First-principles data

We ran LDA on ScCsTe<sub>2</sub> (P6<sub>3</sub>/mmc, #194) and found that its ΔE<sub>f</sub> is -1.36 eV per atom.

When PdSe<sub>2</sub> (Pa-3, #205) (P = 6 GPa) is calculated with r²SCAN, the DOS within ~0.4 eV of E<sub>F</sub> is 0.529 states/eV per atom.

When Hf3NbC2Si2 (P-3m1) (P-3m1 order with 0% unlike pairs) is calculated with PET-MAD-S 1.6 (machine-learned potential), the mean atomic volume is 15.1 A^3/atom.

We ran HSE06 on La<sub>2</sub>MgGeO<sub>6</sub> (R-3, #148) ((0001)-plane biaxial strain: -2%) and found that its strain perpendicular to the (0001) plane is 1.242 %.

When Ca<sub>4</sub>SbBr<sub>5</sub> (C2/m, #12) (uniaxial strain ε = -1.5% along [010]) is calculated with r²SCAN, the electron band mass is 0.47 mₑ.

When Ni<sub>2</sub>LaGe<sub>2</sub> (I4/mmm, #139) is calculated with rVV10, the mean atomic volume is 18.0 A^3/atom.

When MgSc2Ir (P4/mmm) is calculated with WC, the DOS within ~0.2 eV of E<sub>F</sub> is 0.625 states/eV per atom and the Fermi-surface average of v<sub>F</sub> is 3.839 10⁵ m/s.

We ran SevenNet-0 (machine-learned potential) on GdKTe<sub>2</sub> (R-3m, #166) (uniaxial strain ε = +1% along [1-100]) and found that its mean atomic volume is 37.3 A^3/atom. As measured, unstrained GdKTe2 (R-3m) has a volume of 35.66 Å³/atom (diffraction).

When NbSi<sub>2</sub>O<sub>6</sub> (P-31m, #162) (cell parameters taken from NbGe<sub>2</sub>O<sub>6</sub>) is calculated with TPSS, the DOS within ~0.2 eV of E<sub>F</sub> is 0.643 states/eV per atom.

We ran GGA-PBEsol on kotulskite (PdTe) (P63/mmc) (remark: without LO-TO splitting) and found that its maximum zone-center phonon frequency (no LO-TO splitting) is 185 1/cm.

We ran r²SCAN on Cr<sub>4</sub>ScC<sub>4</sub> (I4/m, #87) and found that its unit-cell edge length a is 7.757 Å, its c-axis length is 3.069 Å, its mass per unit volume is 5.413 g/cm3, its nearest-neighbor distance averaged over all atoms is 1.958 Å, its minimum first-shell distance around Cr is 1.889 Å and its maximum distance from Cr to its first-shell neighbors is 1.950 Å.

When In3Y4Fe2 (P2/m) is calculated with LDA, the DOS within ~0.2 eV of E<sub>F</sub> is 0.854 states/eV per atom, the spin polarization near the Fermi level is -21.58 % and the maximum local spin moment is 1.617 μB.

We ran OFR2 on ZrB<sub>12</sub> (Fm-3m, #225) ((001)-plane biaxial strain: +2%) and found that its DOS within ~0.4 eV of E<sub>F</sub> is 0.104 states/eV per atom, its total energy per atom referenced to zero strain is 9.356 meV/atom and its direction-averaged in-plane stress σ<sub>ip</sub> (positive for tension) is 9.572 GPa.

When BiGaCdTe (R3m, #160) is calculated with PET-OMAD-S (machine-learned potential), the Voigt–Reuss–Hill shear modulus is 16.36 GPa, the E<sub>Hill</sub> is 43.21 GPa, the stiffness matrix element C11 is 64.61 GPa, the stiffness matrix element C12 is 28.45 GPa, the stiffness matrix element C13 is 25.72 GPa and the stiffness matrix element C33 is 73.25 GPa.

When TaWCo4 (P-3m1) is calculated with GGA-PBEsol (remark: without LO-TO splitting), the maximum zone-center phonon frequency (no LO-TO splitting) is 402 1/cm.

We ran r²SCAN on ZrHfSr<sub>3</sub>O<sub>7</sub> (I4mm, #107) (cell parameters taken from Sr<sub>3</sub>HfTiO<sub>7</sub>) and found that its electron band mass is 0.52 mₑ.